{"compound": "rhombohedral TiCo2Al2", "space_group": "R3m", "system": "uniaxial strain ε = -1% along [0001]", "method": "MS0", "electronic density of states near the Fermi level (within about 0.2 eV) [states/eV per atom]": 0.697, "DOS spin polarization near EF [%]": -8.21, "largest on-site spin moment [μB]": 1.454}
{"compound": "MgSc2Pb2", "space_group": "P4/mbm", "method": "optPBE-vdW", "electronic density of states near the Fermi level (within about 0.2 eV) [states/eV per atom]": 0.542}
{"compound": "tetragonal Au3Ag4", "space_group": "I4/mmm", "method": "LDA", "remark": "doubtful: it includes the strain energy of another functional's geometry", "formation energy from the elements [eV/atom]": 0.0}
{"compound": "Nb2VSi2", "space_group": "P4/mbm", "method": "PET-OMat-S (machine-learned potential)", "cell volume per atom [Å³/atom]": 15}
{"compound": "hexagonal GdH3", "space_group": "P6_3/mmc", "system": "(0001) biaxial strain, ε = -1%", "method": "mBEEF", "net magnetization [μB/atom]": 1.8}
{"compound": "BaSrIr2O6", "space_group": "P3m1", "method": "LDA", "remark": "doubtful: it includes the strain energy of another functional's geometry", "formation energy from the elements [eV/atom]": -2.0}
{"compound": "VRuFePt", "space_group": "Pmmm", "method": "PBEsol", "remark": "doubtful", "electronic density of states near the Fermi level (within about 0.2 eV) [states/eV per atom]": 0.810, "average vF [10⁵ m/s]": 3.623, "DOS spin polarization near EF [%]": -16.28, "largest on-site spin moment [μB]": 1.767}
{"compound": "cubic NiCu", "space_group": "Pm-3m", "method": "r2SCAN", "cell volume per atom [Å³/atom]": 11}
{"compound": "orthorhombic In2O2ClBr", "space_group": "Pmm2", "system": "in the Tl2O2ClBr lattice", "method": "DD-PBE0", "calculated direct band gap [eV]": 4.290}
{"compound": "rhombohedral Hf2TiSe6", "space_group": "R-3", "system": "in the Hf2ZrSe6 lattice", "method": "HSE06+D3", "calculated electronic band gap [eV]": 1.0}
{"compound": "tetragonal Fe3GeO4", "space_group": "I-42m", "system": "at 3 GPa", "method": "LDA+U", "remark": "not the ground state", "net magnetization [μB/atom]": 1.5}
{"compound": "tetragonal Cr2FeNi3", "space_group": "P4/mmm", "method": "PBEsol", "electronic density of states near the Fermi level (within about 0.2 eV) [states/eV per atom]": 1.090, "DOS spin polarization near EF [%]": -6.45, "largest on-site spin moment [μB]": 2.349, "magnetocrystalline anisotropy energy E_MCA (positive favors an easy axis) [meV atom⁻¹]": 0.026, "uniaxial magnetocrystalline anisotropy constant Ku (positive for easy axis) [MJ/m³]": 0.385, "orbital magnetic moment of the most magnetic element [μB]": 0.054}
{"compound": "cubic WNi7", "space_group": "Fm-3m", "system": "ε = +2.4% along [111], all other strain components zero", "method": "HSE06", "remark": "doubtful", "net magnetization [μB/atom]": 0.1}
{"compound": "SrFeRuO6", "space_group": "P312", "method": "r2SCAN", "a-axis lattice constant [angstrom]": 5.052, "unit-cell parameter c [angstrom]": 5.321, "ρ [g/cm^3]": 4.809, "mean distance to the closest neighbouring atom [angstrom]": 1.935}
{"compound": "tetragonal Sn4Se5", "space_group": "I4/m", "system": "+1.5% [100]/[001] shear strain", "method": "HSE06", "electronic density of states near the Fermi level (within about 0.2 eV) [states/eV per atom]": 0.390}
{"compound": "SmCoGe", "space_group": "P4/nmm", "method": "r2SCAN", "remark": "doubtful: it includes the strain energy of another functional's geometry", "formation energy from the elements [eV/atom]": -0.5}
{"compound": "rhombohedral BaPbSn2O6", "space_group": "R32", "method": "HSE06", "formation energy from the elements [eV/atom]": -1.8}
{"compound": "monoclinic BaAs2O6", "space_group": "C2/c", "system": "uniaxial strain ε = +1.5% along [001]", "method": "DD-r2SCANH", "calculated electronic band gap [eV]": 6.5}
{"compound": "monoclinic Co2CuAl4", "space_group": "C2/m", "method": "r2SCAN", "cell volume per atom [Å³/atom]": 13}
{"compound": "trigonal Mo2SSe2Te", "space_group": "P3m1", "system": "(0001) biaxial strain, ε = +1%", "method": "r2SCAN+rVV10", "a-axis lattice constant [angstrom]": 3.362, "unit-cell parameter c [angstrom]": 13.12, "ρ [g/cm^3]": 6.590, "mean distance to the closest neighbouring atom [angstrom]": 2.534, "shortest center-to-vertex distance in the Se coordination polyhedron [angstrom]": 2.531, "maximum distance from Se to its first-shell neighbors [angstrom]": 2.552}
{"compound": "cubic ZrCo2", "space_group": "Fd-3m", "measured": "volume = 13.89 Å³/atom (diffraction)", "method": "PBEsol", "cell volume per atom [Å³/atom]": 13}
{"compound": "epsilon-Fe3C", "system": "(0001) biaxial strain, ε = -1.5%", "measured": "unstrained Fe3C (cementite, Pnma): magnetic anisotropy constant = 0.334 MJ/m³ (single crystal, 5 K, magnetocrystalline anisotropy energy, easy axis c, hard axis a)", "method": "PBEsol", "electronic density of states near the Fermi level (within about 0.2 eV) [states/eV per atom]": 0.843, "DOS spin polarization near EF [%]": -30.81, "largest on-site spin moment [μB]": 1.789, "magnetocrystalline anisotropy energy E_MCA (positive favors an easy axis) [meV atom⁻¹]": 0.045, "uniaxial magnetocrystalline anisotropy constant Ku (positive for easy axis) [MJ/m³]": 0.759, "orbital magnetic moment of the most magnetic element [μB]": 0.042}
{"compound": "Ni6ZnIn", "space_group": "P-6m2", "system": "spins alternating (0001) planes", "method": "r2SCAN", "calculated electronic band gap [eV]": 0.0}
{"compound": "tetragonal Ti2Pt2InSb", "space_group": "I-42d", "system": "+2.4% (001) biaxial strain, out-of-plane dimension fixed", "method": "r2SCAN", "hole effective mass (harmonic mean over directions) [m_0]": 0.799, "ΔE vs. the undeformed cell [meV atom⁻¹]": 21.27, "average of the two in-plane principal stresses (tension taken as positive) [GPa]": 6.962}
{"compound": "rhombohedral In4Al3P5As2", "space_group": "R3m", "system": "at 2 GPa", "method": "PBEsol", "calculated electronic band gap [eV]": 1.0}
{"compound": "tetragonal In3GaAs3Sb", "space_group": "P4/mmm", "method": "BEEF-vdW", "cell volume per atom [Å³/atom]": 25}
{"compound": "Na2Cd2GeSn", "space_group": "P-6m2", "method": "r2SCAN+SOC", "electronic density of states near the Fermi level (within about 0.2 eV) [states/eV per atom]": 0.312}
{"compound": "orthorhombic FeGaSi2", "space_group": "Cmcm", "method": "r2SCAN-L", "electronic density of states near the Fermi level (within about 0.2 eV) [states/eV per atom]": 0.396}
{"compound": "monoclinic Cu2Co2TeO6", "space_group": "C2/m", "method": "r2SCAN", "cell volume per atom [Å³/atom]": 13}
{"compound": "tetragonal Co2Ni9As", "space_group": "P4/mmm", "system": "-2.4% (001) biaxial strain, out-of-plane dimension fixed", "method": "CHGNet 0.3.0 (machine-learned potential)", "ΔE vs. the undeformed cell [meV atom⁻¹]": 15.22, "average of the two in-plane principal stresses (tension taken as positive) [GPa]": -9.918}
{"compound": "tetragonal CeCu2Si2", "space_group": "I4/mmm", "system": "at 8 GPa", "method": "MACE-MPA-0 (machine-learned potential)", "remark": "without LO-TO splitting", "highest-frequency Γ mode without LO–TO splitting [cm^-1]": 462}
{"compound": "tetragonal CuSn3O4", "space_group": "P4mm", "system": "(001) biaxial strain, ε = -1%", "method": "r2SCAN+rVV10", "ε⊥ (normal to the (001) plane) [%]": 0.820}